Mn1 Ru1 Tc3 V3 (R-3m, #166) | r2SCAN | V/N: 13.5 Å^3/atom
Ga1 N1 | r2SCAN+rVV10 | V/N: 11.3 Å^3/atom; vs measured: volume 11.52 Å³/atom (diffraction)